First-principles data

crystal  symmetry  case  theory  remark  result  measured
VCoNiSi3  R3m  uniaxial [0001] strain of +1.2%  r2SCAN meta-GGA  -  unit-cell edge length a 3.771 Å; unit-cell parameter c 38.08 Å; ρ_calc 5.372 g/cc; average distance from each atom to its closest neighbor 2.319 Å; shortest V–X distance (X in the first shell) 2.308 Å; d_max from V to its first coordination shell 2.694 Å  -
BaCdPF  P4/nmm  (001) plane strained biaxially by +4.5%, remaining dimensions unchanged  DFT-LDA  -  minimum optical phonon frequency ω_min at the Γ point (imaginary modes negative) 45.91 1/cm  -
Au2In3Sn  R-3m  R-3m order with 50% unlike pairs  DFT (PBEsol)  -  average volume per atom 23.6 A^3/atom  -
CdSnBr4  C2/m  -  HSE06@PBE  -  calculated bandgap energy 3.02 eV  -
SbAlO3  P4mm  under an applied pressure of 1 GPa  DFT-LDA  -  me* 0.32 m_e  -
PtFe  Pm-3m  -  PET-OMat-S (machine-learned potential)  not the ground state  average volume per atom 14.2 A^3/atom  PtFe (P4/mmm): volume = 13.70 Å³/atom (diffraction)
TiSi2O6  C222  -  PET-MAD-S 1.6 (machine-learned potential)  -  average volume per atom 15.6 A^3/atom  -
KNi2Se2  I4/mmm  (001) plane strained biaxially by +2%  PET-MAD-S 1.6 (machine-learned potential)  -  E_strain 2.602 meV/atom; mean in-plane normal stress in the tension-positive convention 1.073 GPa  -
In2GaAlO6  R3  uniaxial [1-100] strain of -2.4%  DFT (PBE)  -  average strain perpendicular to the loading direction 0.782 %  -
SnAs2S2Te2  I-4m2  -  PET-MAD-S 1.6 (machine-learned potential)  without LO-TO splitting  maximum zone-center phonon frequency (no LO-TO splitting) 240 1/cm  -
chalcopyrite magnesium silicon arsenide  -  -  HSE06@PBE  -  calculated minimum direct band gap 1.802 eV  band gap = 1.83 eV
WMoIrPt  Pmm2  -  MACE-MPA-0 (machine-learned potential)  -  average volume per atom 15.1 A^3/atom  -